How well do first-principles methods describe C10H10F2S2 (P-1)?

Volume. Calculations give 10 Å³/atom with r2SCAN+rVV10. Experiment gives 10.82 Å³/atom (296 K, diffraction).